Simulation summary

r²SCAN run on K3ZnF6 (P-1), +3% biaxial strain in the (001) plane finished: strain energy Es = 1.518 meV/atom, mean biaxial stress (tension positive) = 0.137 GPa
GGA-PBEsol run on AuAsO4 (C2/c, No. 15) (remark: doubtful: it relaxed to a cell whose proportions differ from the given one's by over 8%) finished: V/N = 15.7 Å³/atom
GGA-PBEsol run on HfHgCu4 (F-43m, No. 216) (remark: without LO-TO splitting) finished: highest phonon wavenumber at q = 0 (without LO–TO splitting) = 330 cm-1
GGA-PBEsol run on cubic antiperovskite Ca3NSb, at 1.5 GPa finished: V/N = 21.6 Å³/atom [observed: Ca3NSb (Pm-3m) at ambient pressure: volume = 22.87 Å³/atom (diffraction)]
GAM run on CdBr3 (C2) finished: theoretical electronic band gap = 2.06 eV
GGA-PBEsol run on titanium monoarsenide (TiAs) (P63/mmc, No. 194), at 5 GPa finished: phonon-induced electrical resistivity parallel to the basal plane at 300 K = 27.02 uOhm cm, phonon-limited resistivity along the c axis at 300 K = 31.26 uOhm cm, electron-phonon coupling parameter = 0.158, electron mean free path at 300 K = 9.130 nm
LDA run on Zn2MgAl2 (I4/mmm, No. 139) finished: electronic density of states near the Fermi level (within about 0.2 eV) = 0.283 states/eV per atom
optB88-vdW run on Ti2NbPd (Cmmm, No. 65) finished: electronic density of states near the Fermi level (within about 0.4 eV) = 1.022 states/eV per atom
GGA-PBEsol run on RbMg4P2As (P4/mmm, No. 123) (remark: without LO-TO splitting) finished: highest phonon wavenumber at q = 0 (without LO–TO splitting) = 346 cm-1
GGA-PBEsol run on Cd2BeSSe2 (P3m1) finished: V/N = 23.1 Å³/atom
GGA-PBEsol run on Hg3SSe2 (Cc) finished: formation energy per atom = -0.20 eV/atom
GGA-PBEsol run on platinum monogermanide (PtGe) (P3m1, No. 156), on the lattice of SnGe finished: lowest zone-centre optic mode frequency (negative when imaginary) = 33.82 cm-1
LDA run on K2PtSe2 (Cmc21, No. 36) (remark: doubtful) finished: mh* (harmonic average over directions) = 2.149 m_e
LAK run on HfSiCSn (P3m1, No. 156) finished: electronic density of states near the Fermi level (within about 0.2 eV) = 0.533 states/eV per atom, average band velocity magnitude at EF = 3.010 10⁵ m/s
HSEsol+SOC run on TaNbMo2 (P4/mmm, No. 123) finished: electronic density of states near the Fermi level (within about 0.2 eV) = 0.552 states/eV per atom, average band velocity magnitude at EF = 7.467 10⁵ m/s
LDA run on GaAl4P5 (Imm2, No. 44) finished: theoretical electronic band gap = 1.46 eV
r²SCAN run on LaHgHfAs3 (P21/m) (remark: without LO-TO splitting) finished: highest phonon wavenumber at q = 0 (without LO–TO splitting) = 221 cm-1
GW (G0W0@PBEsol) run on ScIn2AlN4 (R3m), +1% biaxial strain in the (0001) plane finished: theoretical lowest direct bandgap = 2.446 eV
GGA-PBEsol run on Cd2HgZnS4 (P-4m2, No. 115) finished: average electron effective mass = 0.09 m_e
LDA run on NaCaLaF6 (P3, No. 143), -3% biaxial strain in the (0001) plane finished: strain energy Es = 10.92 meV/atom, mean biaxial stress (tension positive) = -4.399 GPa
WC run on lithium gallium disulfide (LiGaS2) (I-42d, No. 122) finished: formation energy per atom = -1.03 eV/atom
rev-vdW-DF2 run on Te2Se (R3m, No. 160) finished: V/N = 30.6 Å³/atom
MS-B86bl run on W2NiAl3 (R-3m), on the lattice of Ta2NiAl3 finished: electronic density of states near the Fermi level (within about 0.2 eV) = 0.436 states/eV per atom
GGA-PBEsol run on Ni5InP (P4/mmm) finished: electrical resistivity at 300 K = 11.4 uOhm cm